Calculated properties

crystal & space group & case & measured & method & remark & result \\
\hline
AuHf$_{6}$As$_{2}$ & P$\bar{6}$2m, no. 189 & (10$\bar{1}$0) slab, 12.8 Å film & - & HSE06 & - & work function 4.0 eV \\
SnZnCu$_{2}$O$_{4}$ & Pmm2, no. 25 & substitutional Mg impurity at the Cu site (site 1 of 2), 1 in 8 & - & r²SCAN+D3(BJ)-ATM & - & spin polarization near E$_{F}$ 6.03 %; total spin magnetic moment of the cell 2.767 μB; maximum local spin moment 0.631 μB \\
Cu$_{3}$Ge (copper germanide) & P6$_{3}$/mmc, no. 194 & (10$\bar{1}$0) slab, 13.6 Å film & - & r2SCAN & - & DOS near E$_{F}$ (about ±0.2 eV) 0.328 states/eV per atom \\
Zn2OS & I-42d & (110) surface, 8.7 Å film & - & optB86b-vdW & - & E$_{vac}$ − E$_{CBM}$ 4.4 eV \\
Ta4CoIr3Ge4 & Pm & - & - & PET-OMat-S (machine-learned potential) & - & heat of formation -0.4 eV atom⁻¹ \\
kesterite Cu2ZnGeS4 & I-4 & W substituting for Ge, 1 in 4 & undoped Cu2ZnGeS4 (I-4): band gap = 2.11 eV (10 K, optical transmission) & RS-DDH & - & computed largest E$_{g}$ near the Fermi energy 0.933 eV; computed HOMO-LUMO energy gap ΔE$_{HL}$ 0.933 eV; total spin magnetic moment of the cell 2 μB; maximum local spin moment 1.120 μB \\
SnAgPd$_{4}$ & C2/m, no. 12 & (100) slab, 16.8 Å film & - & r²SCAN+D3(BJ) & - & DOS near E$_{F}$ (about ±0.2 eV) 0.418 states/eV per atom \\
ordered Cs$_{0.5}$Rb$_{0.5}$LaO$_{2}$ & P$\bar{6}$m2, no. 187 & substitutional Sr impurity at the La site, 1 in 8 & - & TASK & - & total spin magnetic moment of the cell 1.03 μB; maximum local spin moment 0.128 μB \\
Mn2PtPd & Pmmm & - & Mn2PtPd (alloy, P4/mmm): ordered moment = 4.09 μB (for Mn, 296 K, neutron powder diffraction) & BLYP & not the ground state & DOS near E$_{F}$ (about ±0.2 eV) 0.585 states/eV per atom; avg. Fermi velocity v$_{F}$ 4.556 10⁵ m/s; spin polarization near E$_{F}$ -45.16 %; maximum local spin moment 3.757 μB \\
Sc3PdGaSn & I4/mmm & - & - & rev-vdW-DF2 & doubtful: it includes the strain energy of another functional's geometry & ΔH$_{mix}$ relative to Sc$_{3}$PdGa$_{2}$ (P4/mmm) and Sc$_{3}$PdSn$_{2}$ (P4/mmm) 21.42 meV per atom \\
Pt$_{4}$Ca$_{3}$Si$_{2}$ & C2/m, no. 12 & neutral missing Pt atom (9-fold site), 27-atom cell & - & r2SCAN & - & DOS near E$_{F}$ (about ±0.4 eV) 0.449 states/eV per atom \\
TlCsBr$_{2}$ & R$\bar{3}$m, no. 166 & substitutional Te impurity at the Br site, 1 in 14 & - & r2SCAN & - & substitution energy 2.9 eV \\